Cd$_2$MgHg$_2$ZnS$_6$ [Cm, No. 8], (001) biaxial strain, ε = -3% by PBEsol (remark: doubtful) → mean high-frequency relative permittivity 6.904, directionally averaged long-wavelength refractive index 2.627
Mg$_4$Hg$_2$Te$_3$S$_3$ [P1, No. 1] by PBEsol (remark: doubtful) → mean high-frequency relative permittivity 6.728, directionally averaged long-wavelength refractive index 2.594
Cs$_2$K$_2$H$_3$Br [Pmmm, No. 47] by r2SCAN → mean high-frequency relative permittivity 2.610, directionally averaged long-wavelength refractive index 1.615
RbICl [P-1] by PBEsol → mean high-frequency relative permittivity 3.326, directionally averaged long-wavelength refractive index 1.824
Sc2In2AlN5 [R3m], at 8 GPa by r2SCAN+D3(BJ)-ATM → mean high-frequency relative permittivity 7.472, directionally averaged long-wavelength refractive index 2.733, birefringence (n$_e$ − n$_o$) -0.034
Ca$_2$ScTaO$_6$ [Fm-3m, No. 225] by LDA → mean high-frequency relative permittivity 4.818, directionally averaged long-wavelength refractive index 2.195, birefringence (n$_e$ − n$_o$) 0.000
Li$_2$BiSbSe$_4$ [P2/m, No. 10] by r2SCAN+D3(BJ) (remark: doubtful) → mean high-frequency relative permittivity 11.67, directionally averaged long-wavelength refractive index 3.416
Cs2CdZrO4 [I-4] by PBEsol → mean high-frequency relative permittivity 3.572, directionally averaged long-wavelength refractive index 1.890, birefringence (n$_e$ − n$_o$) -0.051
MgCdAs$_4$ [F222, No. 22], 1/1 superlattice by PBEsol (remark: doubtful) → mean high-frequency relative permittivity 13.04, mean κ$_{lat}$ (T = 300 K) 3.482 W m⁻¹ K⁻¹, κ$_l$,avg (300 K, no isotope scattering) 3.504 W m⁻¹ K⁻¹, directionally averaged long-wavelength refractive index 3.611
Bi$_2$S$_2$Se [Immm, No. 71] by PBEsol (remark: doubtful) → mean high-frequency relative permittivity 17.04, directionally averaged long-wavelength refractive index 4.128
Cd$_2$InPN$_4$ [Pmn2$_1$, No. 31], same cell size and shape as Mg$_2$InPN$_4$ by PBEsol (remark: doubtful) → mean high-frequency relative permittivity 6.100, directionally averaged long-wavelength refractive index 2.470
Ca8SeSTe6 [Pmm2] by PBEsol → mean high-frequency relative permittivity 4.975, directionally averaged long-wavelength refractive index 2.230
Li$_2$MgThTe$_4$ [P2/m, No. 10] by PBEsol (remark: doubtful) → mean high-frequency relative permittivity 9.090, directionally averaged long-wavelength refractive index 3.015
RhClIBr [C2, No. 5] by r2SCAN+D3(BJ)-ATM → mean high-frequency relative permittivity 6.170, directionally averaged long-wavelength refractive index 2.484
SrCaNCl [R3m, No. 160] by r2SCAN → mean high-frequency relative permittivity 4.313, directionally averaged long-wavelength refractive index 2.077
Sc$_3$Al$_3$PNO$_6$ [Cm, No. 8] by EV93 → mean high-frequency relative permittivity 5.411, directionally averaged long-wavelength refractive index 2.326
spinel cadmium indate [Fd-3m, No. 227], +2% (110) biaxial strain, out-of-plane dimension fixed by PBEsol (remark: doubtful) → mean high-frequency relative permittivity 5.283, directionally averaged long-wavelength refractive index 2.299
Ba$_2$Ga$_4$SeS$_3$Te$_4$ [Pm, No. 6] by r2SCAN → mean high-frequency relative permittivity 5.938, directionally averaged long-wavelength refractive index 2.437
zinc silicon arsenide (ZnSiAs$_2$) [Pna2$_1$, No. 33] by r2SCAN → mean high-frequency relative permittivity 10.66, directionally averaged long-wavelength refractive index 3.265; vs measured: ZnSiAs2 (I-42d): electronic permittivity 10.475 (along c); ZnSiAs2 (chalcopyrite, I-42d): refractive index 3.19 (at 10600 nm)
Al$_3$GaP$_2$As$_2$ [Amm2, No. 38], -1.6% axial strain in the [100] direction by PBEsol (remark: doubtful) → mean high-frequency relative permittivity 9.577, directionally averaged long-wavelength refractive index 3.095
ordered Rb₀.₅Na₀.₅CaP [P4mm] by r2SCAN+D4 → mean high-frequency relative permittivity 5.339, directionally averaged long-wavelength refractive index 2.311
InGa5N6 [P31m] by r2SCAN+D3(BJ) → mean high-frequency relative permittivity 5.719, directionally averaged long-wavelength refractive index 2.391
RhAl$_3$S$_6$ [R-3, No. 148], +0.8% axial strain in the [0001] direction by PBEsol (remark: doubtful) → mean high-frequency relative permittivity 11.39, directionally averaged long-wavelength refractive index 3.376
InAlP2 [R3m], +3% biaxial strain in the (11-20) plane, other dimensions held by PBEsol (remark: doubtful) → mean high-frequency relative permittivity 9.980, directionally averaged long-wavelength refractive index 3.159; vs measured: InAlP2 (alloy, F-43m): refractive index 2.9251 (film, at 1735.21 nm, spectroscopic ellipsometry at 1.735 µm)